Simulation summary

At the PBEsol level, TcOsAl2 (P4/mmm) shows a cell volume per atom of 13.7 Å³ per atom. At the r²SCAN level, skutterudite IrP3 (Im-3) shows a cell volume per atom of 16.3 Å³ per atom. At the r²SCAN+rVV10 level, Li3YBr4Cl2 (C2) shows a cell volume per atom of 24.2 Å³ per atom. According to r²SCAN, Cs2BeTiO4 (Imm2) has a cell volume per atom of 20.1 Å³ per atom. According to r²SCAN+rVV10, β-SnSe (Cmcm) has a cell volume per atom of 26.4 Å³ per atom. In the lab, SnSe (Fm-3m) shows a volume of 27.27 Å³/atom (diffraction). According to r²SCAN, K2Mg(CO3)2 (R-3m) has a cell volume per atom of 12.0 Å³ per atom. At the r²SCAN level, Pt3Al5Si (P3m1) shows a cell volume per atom of 16.8 Å³ per atom. According to r²SCAN+rVV10, tetradymite-type Bi2Te2Se has a cell volume per atom of 33.4 Å³ per atom.